Computed values

[HSE06] Sn2BiSbTe5 in P1: theoretical band gap = 0.00 eV
[r2SCAN-L] kotulskite (PdTe): mean atomic volume = 22.1 A^3/atom [experiment: volume 21.17 Å³/atom (diffraction)]
[MACE-MPA-0 (machine-learned potential)] Sr2CoZnO2Se2 in P3m1: mean atomic volume = 20.8 A^3/atom
[PBEsol+DMFT] gamma′-Co4N, (001) biaxial strain, ε = +1.5%: maximum long-time d-shell magnetic moment in the paramagnetic phase = 1.751 Bohr magnetons, largest instantaneous d-electron local moment = 1.928 Bohr magnetons
[r2SCAN] K2InH5 (potassium indium hydride) in P4/mmm: compression modulus = 18 GPa
[r2SCAN] CrTi3C2N2 in P-6m2, cell parameters taken from CrMo3C2N2: D(E) averaged from about 0.2 eV below to about 0.2 eV above EF = 0.672 states/eV per atom
[PBEsol] CsSrBiBr6 in P-31c: electron band mass = 2.13 m₀
[HSE06] Ga4Al4P5As3 in Pmm2, under an applied pressure of 2 GPa: theoretical band gap = 2.06 eV
[r2SCAN] Zn6S2SeTe3 in P3m1: direction-averaged hole mass mh (harmonic mean) = 0.303 m₀
[r2SCAN] Rb2Cd2PBi in P4mm: ρ = 5.516 g/cc, average nearest-neighbor distance = 3.104 angstrom, lattice parameter along the a axis = 4.752 angstrom, unit cell dimension c = 8.475 angstrom, avg. NN distance at the P site (4 neighbors) = 2.805 angstrom
[PBEsol] PtPdGeSi in Pm, uniaxial [001] strain of +1%: D(E) averaged from about 0.2 eV below to about 0.2 eV above EF = 0.261 states/eV per atom, ΔE vs. the undeformed cell = 0.730 meV/atom, applied uniaxial stress (σ > 0 for tension) = 1.398 GPa
[HSE06] KAsS3 in Immm: theoretical band gap = 2.27 eV